{"compound": "HfTaSi2C4", "space_group": "P3m1", "method": "PBEsol", "bulk modulus [GPa]": 192}
{"compound": "Ti-Pt-Ga compound TiPt2Ga", "space_group": "P6_3/mmc", "method": "optB88-vdW", "volume [Å³/atom]": 16.4}
{"compound": "Al4P3Sb", "space_group": "R3m", "system": "+1.2% uniaxial strain along [0001]", "method": "PBEsol", "volume [Å³/atom]": 22.6}
{"compound": "ZrGa2Al3", "space_group": "P-4m2", "method": "mBEEF", "volume [Å³/atom]": 17.9}
{"compound": "Cs2HfCl4Br2", "space_group": "C2/m", "system": "+1% biaxial strain in the (100) plane", "method": "HSE06", "theoretical band gap [eV]": 4.97}
{"compound": "CaCoOS", "space_group": "Cmc2_1", "method": "PBEsol+DMFT", "largest lasting moment of a d shell in the paramagnet [μB]": 2.782, "largest instantaneous moment of a d shell [μB]": 2.826}
{"compound": "Ba-Sr-Pt compound BaSrPt", "space_group": "I4mm", "method": "HSE06", "elastic constant C33 [GPa]": 37.00, "elastic constant C44 [GPa]": 6.76, "Poisson's ratio (Hill average)": 0.302, "longitudinal speed of sound in a polycrystal [km/s]": 2.450, "transverse speed of sound in a polycrystal [km/s]": 1.305, "elastic Debye temperature [K]": 130.6}
{"compound": "CuIn2PSe2", "space_group": "I-4m2", "method": "r2SCAN", "lowest optical phonon at the zone centre (negative if imaginary) [cm⁻¹]": 51.09}
{"compound": "L12 TiPt3", "system": "+2% uniaxial strain along [111], other dimensions held", "method": "HSE06", "remark": "without LO-TO splitting", "highest zone-center phonon frequency [cm-1]": 175}
{"compound": "Cu2ZnSnS4 (CZTS)", "space_group": "I-42m", "observed": "thermal conductivity 3 W/(m K) (300 K, measured total conductivity of a poor electrical conductor)", "method": "PBEsol", "mean lattice thermal conductivity at 300 K [W/(m K)]": 13.24, "lattice thermal conductivity across the c axis at 300 K [W/(m K)]": 13.73, "lattice thermal conductivity along the c axis at 300 K [W/(m K)]": 12.27, "mean lattice thermal conductivity at 300 K with a single isotope of each element [W/(m K)]": 13.53}
{"compound": "SiC (silicon carbide)", "space_group": "Cmmm", "system": "at 8 GPa", "observed": "SiC (R3m) at ambient pressure: volume 10.36 Å³/atom (diffraction)", "method": "GFN1-xTB (tight binding)", "volume [Å³/atom]": 14.3}
{"compound": "Rb-Li-Bi compound Rb2LiBi", "space_group": "Cmcm", "system": "-2% biaxial strain in the (001) plane", "method": "r2SCAN", "energy relative to the unstrained cell [meV/atom]": 2.621, "mean in-plane stress, positive in tension [GPa]": -0.519}
{"compound": "Ti-Nb-W-Al compound TiNbWAl", "space_group": "P4mm", "system": "at 7.5 GPa", "method": "PET-MAD-S 1.6 (machine-learned potential)", "lowest optical phonon at the zone centre (negative if imaginary) [cm⁻¹]": 157.1}
{"compound": "Ta-W-Ru compound TaWRu4", "space_group": "Cmmm", "method": "PET-OMat-S (machine-learned potential)", "remark": "without LO-TO splitting", "highest zone-center phonon frequency [cm-1]": 256}
{"compound": "Nb-Ru compound Nb2Ru", "space_group": "P-3m1", "system": "at 4 GPa", "method": "r2SCAN", "density of states within about 0.2 eV of the Fermi level [states/eV per atom]": 0.431}
{"compound": "CsRbLi2Se2 (cesium rubidium lithium selenide)", "space_group": "P4mm", "method": "PBEsol", "mean electron effective mass [m_e]": 0.26}
{"compound": "YHfSb (yttrium hafnium antimonide)", "space_group": "I4/mmm", "method": "PBEsol", "volume [Å³/atom]": 24.1}
{"compound": "Rh4Bi4Se3S", "space_group": "R3", "system": "+1.6% uniaxial strain along [11-20], other dimensions held", "method": "PBEsol", "theoretical band gap [eV]": 0.16}
{"compound": "Y-Pt-Zn compound Y3PtZn2", "space_group": "P4/mmm", "method": "LDA", "theoretical band gap [eV]": 0.00}
{"compound": "FrBiN2 (francium bismuth nitride)", "space_group": "Fd-3m", "system": "on the lattice of FrNbN2", "method": "HSE06", "theoretical smallest direct gap [eV]": 0.236}
{"compound": "Ru-Cu-Ga compound RuCuGa2", "space_group": "P4/mmm", "system": "on the lattice of RuIrGa2", "method": "PBEsol", "density of states within about 0.2 eV of the Fermi level [states/eV per atom]": 0.486}
{"compound": "orthorhombic tridymite (silica)", "space_group": "C222_1", "system": "+1% biaxial strain in the (100) plane", "observed": "unstrained SiO2 (quartz, P3121): band gap 9.3 eV (single crystal, 298 K, indirect)", "method": "AM05", "theoretical band gap [eV]": 5.76}
{"compound": "CaAuAs (calcium gold arsenide)", "space_group": "P-6m2", "method": "GW (G0W0@PBE)", "density of states within about 0.2 eV of the Fermi level [states/eV per atom]": 0.223, "mean Fermi velocity [10⁵ m/s]": 5.534}
{"compound": "RbKPtH2", "space_group": "R3m", "method": "LDA", "bulk modulus [GPa]": 19}